First-principles data

- Ga2Mg3O6 [R3m]: GW (G₀W₀@HSE06) theoretical energy gap 5.06 eV
- rhombohedral perovskite AlPrO3: PBEsol+U volume per atom 10.6 Å^3/atom; vs experiment: volume = 10.78 Å³/atom (diffraction)
- ordered Ga0.2Al0.8N [I4/m], +1% uniaxial strain along [001]: DFT (r2SCAN) volume per atom 8.5 Å^3/atom
- SiP [P-3m1], +1% biaxial strain in the (0001) plane: PET-OMat-S+D3(BJ) (machine-learned potential) volume per atom 19.4 Å^3/atom; vs experiment: unstrained SiP (Cmc21): volume = 20.64 Å³/atom (293 K, diffraction)
- CsClF6 [R-3]: DFT (PBEsol) (remark: without LO-TO splitting) highest optical phonon frequency at Γ 588 1/cm
- Pd3V [R-3m]: MVS net magnetization 0.37 μB per atom
- RhRu2YB2 [Cmmm]: DFT (PBEsol) room-temperature resistivity 35.3 micro-ohm cm
- RbCaCO3F [P-6m2]: DFT (r2SCAN) ΔHf -2.62 eV per atom
- InBPAs [Pmm2]: MS-PBEl volume per atom 19.2 Å^3/atom
- BeMgGe2P4 [I-4], on the lattice of MgBeSn2P4: DFT (PBEsol) (remark: without LO-TO splitting) highest optical phonon frequency at Γ 436 1/cm
- BeGeSb2 [I-42d]: PET-OMAD-S (machine-learned potential) (remark: without LO-TO splitting) highest optical phonon frequency at Γ 504 1/cm
- Ni2Co [I4/mmm], +0.5% biaxial strain in the (001) plane: DFT (r2SCAN) net magnetization 1.08 μB per atom
- ZnW3 [Pm-3n]: PET-OMat-S (machine-learned potential) ΔHf 0.28 eV per atom
- AlPd2 [Cmc21]: DFT (PBEsol) (remark: without LO-TO splitting) highest optical phonon frequency at Γ 335 1/cm
- AgCuFr2SO3 [Cm]: AM05+U volume per atom 28.0 Å^3/atom
- pyrochlore-type Sc2Si2O7, at 2 GPa: PET-OMAD-S+D3(BJ) (machine-learned potential) lowest q = 0 optical phonon frequency ν_opt (minus sign if imaginary) 76.92 1/cm